First-principles data

HSE06 predicts that Mo$_{3}$Ta$_{2}$N$_{5}$ (space group P$\bar{6}$m2) has a calculated energy gap of 0.0 eV.
GW (G0W0@PBE) gives CdPb$_{4}$Te$_{5}$ (space group R$\bar{3}$m) a calculated energy gap of 0.6 eV.
PBEsol+SOC gives LuNaSe$_{2}$ (space group R$\bar{3}$m) a calculated energy gap of 1.5 eV.
SCAN+rVV10 gives ordered Ca$_{0.8}$Ba$_{0.2}$Te (space group I4/mmm) a calculated energy gap of 1.8 eV.
HSE06 gives GaAgTe$_{2}$ (space group R$\bar{3}$m) a calculated energy gap of 0.0 eV. Measurements on GaAgTe2 (chalcopyrite, I-42d) find a band gap of 1.32 eV (direct).
HSE06 gives SiN$_{3}$Cl (space group P2$_{1}$/m) a calculated energy gap of 2.8 eV.
evGW0@r2SCAN predicts that KAgB2O4 (space group Cm) has a calculated energy gap of 6.1 eV.
B1WC gives KSbS2 (space group C2/c) a calculated energy gap of 2.4 eV. In the lab, it shows a band gap of 1.67 eV (polycrystal, 300 K, database entry flagged as not calculated).
LDA gives ordered Sn$_{0.5}$Si$_{0.5}$O$_{2}$ (space group Cmmm) (+3% (010) biaxial strain) a calculated energy gap of 1.4 eV.
HSE06 gives ordered Mg$_{0.75}$Hg$_{0.25}$O (space group P3m1) a calculated energy gap of 1.5 eV.
GW (G0W0@r2SCAN) gives Si2ClF5 (space group I4mm) a calculated energy gap of 7.5 eV.
rSCAN predicts that CuAg$_{2}$PS$_{4}$ (space group I$\bar{4}$) has a calculated energy gap of 1.5 eV.